{"formula": "InGaAl₂N₄", "sg": "P-4m2, #115", "xc": "PET-OMat-S (machine-learned potential)", "volume [Å³ per atom]": 12.1}
{"formula": "IrSn₂", "sg": "Fm-3m, #225", "xc": "rSCAN", "volume [Å³ per atom]": 21.5, "measured": "volume 21.22 Å³/atom (diffraction)"}
{"formula": "Ba4HfO6", "sg": "R-3c", "case": "+1% biaxial strain in the (0001) plane, other dimensions held", "xc": "DFT-PBE", "mean in-plane stress, positive in tension [GPa]": 1.656}
{"formula": "cubic AlP", "case": "+3.6% uniaxial strain along [110]", "xc": "DFT (r2SCAN)", "volume [Å³ per atom]": 20.9}
{"formula": "KTaO₃", "sg": "R3m, #160", "xc": "PET-OMat-S (machine-learned potential)", "highest zone-centre vibration of the computed cell [cm⁻¹]": 891.5}
{"formula": "PbRuO₄", "sg": "Cmmm, #65", "xc": "DFT-PBE", "density of states within about 0.4 eV of the Fermi level [states/eV per atom]": 0.394, "largest spin moment on one atom [μB]": 1.362}
{"formula": "Ga5P2As3", "sg": "I-4m2", "xc": "DFT (LDA)", "mean electron mass [electron masses]": 0.07}
{"formula": "TiNiSi", "sg": "F-43m", "xc": "DFT-PBEsol", "lowest optical phonon at the zone centre (negative if imaginary) [cm⁻¹]": 304.3}
{"formula": "NbCrSi", "sg": "P-62m, #189", "xc": "r²SCAN+rVV10", "calculated band gap [eV]": 0.00}
{"formula": "B1 TiC", "xc": "DFT-PBE", "volume [Å³ per atom]": 10.2, "measured": "volume 10.13 Å³/atom (diffraction)"}
{"formula": "ZnIn2S4", "sg": "P63mc", "case": "-1% uniaxial strain along [1-100]", "xc": "PBE+D3(BJ)", "volume [Å³ per atom]": 22.6, "measured": "unstrained ZnIn2S4 (P63mc): volume 22.63 Å³/atom (diffraction)"}
{"formula": "LaAlO₃", "sg": "Imma, #74", "xc": "DFT-PBEsol", "remark": "without LO-TO splitting", "top optical phonon [cm⁻¹]": 755}